{"formula": "tetragonal Mn₂CoNi", "sg": "P4/mmm, #123", "case": "(110) facet, 6.1 Å slab", "xc": "GGA-PBEsol", "magnetic moment [μ_B/atom]": 2.04}
{"formula": "orthorhombic Cd₃CoS₄", "sg": "Amm2, #38", "xc": "r²SCAN", "magnetic moment [μ_B/atom]": 0.38}
{"formula": "CoNi", "sg": "P4/mmm", "case": "(110) surface, 3.5 Å film", "xc": "LDA (VWN)", "magnetic moment [μ_B/atom]": 1.23}
{"formula": "CdO", "case": "(001)-oriented film, roughly 12 Å in thickness, outermost Cd sites occupied by Fe", "xc": "GGA-PBE", "magnetic moment [μ_B/atom]": 0.82}
{"formula": "rhombohedral VCl₃", "sg": "R-3, #148", "case": "two-dimensional crystal, 2-layer", "xc": "r²SCAN", "magnetic moment [μ_B/atom]": 0.50}
{"formula": "Ti₂Zn", "case": "(001)-oriented film, roughly 11 Å in thickness, outermost Ti sites occupied by Hf", "xc": "r²SCAN", "magnetic moment [μ_B/atom]": 0.12}
{"formula": "B2 CoFe", "case": "(110) facet, 10.0 Å slab", "xc": "GGA-PBE", "magnetic moment [μ_B/atom]": 2.27}
{"formula": "NaTiWO4", "sg": "P3m1", "case": "sheet, 1 layer", "xc": "r²SCAN+D3(BJ)", "magnetic moment [μ_B/atom]": 0.09}
{"formula": "CdMnCl4", "sg": "P2/m", "case": "sheet, 2 layers", "xc": "rev-vdW-DF2", "magnetic moment [μ_B/atom]": 0.83}
{"formula": "NiAs-type CrTe", "case": "(11-20) facet, 10.1 Å slab", "xc": "HSE", "magnetic moment [μ_B/atom]": 2.00}
{"formula": "spinel CuCrTiS₄", "sg": "Imma, #74", "xc": "BLYP", "magnetic moment [μ_B/atom]": 0.42}
{"formula": "MnBi2S4", "sg": "R-3m", "case": "sheet, 2 layers", "xc": "rev-vdW-DF2", "magnetic moment [μ_B/atom]": 0.71}
{"formula": "orthorhombic MnCoSi", "case": "(100) facet, 11.4 Å slab", "xc": "GGA-PBE", "magnetic moment [μ_B/atom]": 1.30}
{"formula": "orthorhombic Fe₂PdPtNi₄", "sg": "Pmm2, #25", "xc": "LDA", "magnetic moment [μ_B/atom]": 1.17}
{"formula": "MoCoSi", "sg": "F-43m", "case": "(110) surface, 3.9 Å film", "xc": "GGA-PBEsol", "magnetic moment [μ_B/atom]": 0.07}
{"formula": "tetragonal MnAu₂", "sg": "I4/mmm, #139", "case": "(001) facet, 17.4 Å slab", "xc": "GGA-PBEsol", "magnetic moment [μ_B/atom]": 1.37}
{"formula": "rhombohedral VCo₂Ni", "sg": "R-3m, #166", "xc": "WC", "magnetic moment [μ_B/atom]": 0.14}
{"formula": "L10 NiFe", "sg": "P4/mmm, #123", "case": "(101) facet, 12.3 Å slab", "xc": "r²SCAN", "magnetic moment [μ_B/atom]": 1.80}
{"formula": "PdNi₅", "case": "(100)-oriented film, ≈8-Å-thick layer, film plane {110} in the underlying cubic frame, outermost Ni exchanged for Co", "xc": "GGA-PBE", "magnetic moment [μ_B/atom]": 1.02}
{"formula": "rhombohedral Ni₂H", "sg": "R-3m, #166", "xc": "LDA", "magnetic moment [μ_B/atom]": 0.10}
{"formula": "Cr3Te2Se", "sg": "P-6m2", "case": "(11-20) surface, 3.8 Å film", "xc": "GGA-PBEsol", "magnetic moment [μ_B/atom]": 1.97}
{"formula": "cubic VPtSi", "sg": "F-43m, #216", "xc": "GGA-PBEsol", "magnetic moment [μ_B/atom]": 0.33}
{"formula": "Li2MgMn3O8", "sg": "R-3m", "experiment": "Li2MgMn3O8 (P4332): net moment 0.643 μB/atom (roughly, at 1.8 K, by magnetisation measurements, on a polycrystal)", "xc": "r²SCAN", "magnetic moment [μ_B/atom]": 0.64}
{"formula": "FeB", "case": "(001)-oriented film, roughly 8 Å in thickness, outermost Fe sites occupied by Co", "xc": "GGA-PBEsol", "magnetic moment [μ_B/atom]": 0.65}